First-principles data

monoclinic Cd₃HgZn₂Te₆ (space group Cm); PET-OMAD-S (machine-learned potential) (remark: without LO-TO splitting); highest Γ-point phonon frequency 176 cm⁻¹
B2 AuZn, applied [001]–[110] shear of +1.5%; PBE (remark: without LO-TO splitting); highest Γ-point phonon frequency 135 cm⁻¹
tetragonal Pt₂Si, under biaxial strain of -1% in the (001) plane; PBE (remark: without LO-TO splitting); highest Γ-point phonon frequency 339 cm⁻¹
Sr2HfMnO6 (space group P4/mmm); PET-OMat-S (machine-learned potential) (remark: not the ground state; without LO-TO splitting); highest Γ-point phonon frequency 700 cm⁻¹
Sn2GeS3 (space group P-3m1); PBE (remark: without LO-TO splitting); highest Γ-point phonon frequency 230 cm⁻¹
Au2SO4 (space group Fddd); r²SCAN+D4 (remark: without LO-TO splitting); highest Γ-point phonon frequency 1065 cm⁻¹
orthorhombic RbKAl₂H₈ (space group Cmmm); r²SCAN+rVV10 (remark: without LO-TO splitting); highest Γ-point phonon frequency 1840 cm⁻¹
trigonal MgMnTe₂ (space group P3m1); PET-OMat-S (machine-learned potential) (remark: without LO-TO splitting); highest Γ-point phonon frequency 262 cm⁻¹
GaAlP2 (space group R3m), +3.6% shear strain between [0001] and [1-100]; PBEsol (remark: without LO-TO splitting); highest Γ-point phonon frequency 456 cm⁻¹
BN (space group P-6m2), +3% biaxial strain in the (0001) plane, other dimensions held; LDA (remark: without LO-TO splitting); highest Γ-point phonon frequency 1236 cm⁻¹; vs lab value: unstrained BN (hexagonal, P63/mmc): highest zone-centre phonon = 1370 cm⁻¹ (Lorentz oscillator parameters from literature infrared data)
Ca2AgInO4 (space group P4/mmm); SevenNet-0 (machine-learned potential) (remark: without LO-TO splitting); highest Γ-point phonon frequency 787 cm⁻¹
tetragonal HfTiO₄ (space group P-4m2); PBE (remark: without LO-TO splitting); highest Γ-point phonon frequency 680 cm⁻¹
rhombohedral La₂MnFeO₆ (space group R-3); PET-OMat-S (machine-learned potential) (remark: without LO-TO splitting); highest Γ-point phonon frequency 565 cm⁻¹
1T-HfSe2 (space group P-3m1), -3% biaxial strain in the (0001) plane; optB86b-vdW (remark: without LO-TO splitting); highest Γ-point phonon frequency 229 cm⁻¹
cubic Li₂InSn (space group Fm-3m), at a pressure of 8 GPa; PET-OMAD-S (machine-learned potential) (remark: without LO-TO splitting); highest Γ-point phonon frequency 359 cm⁻¹
Zn4SeS3 (space group P-43m), at 5 GPa; PBEsol (remark: without LO-TO splitting); highest Γ-point phonon frequency 339 cm⁻¹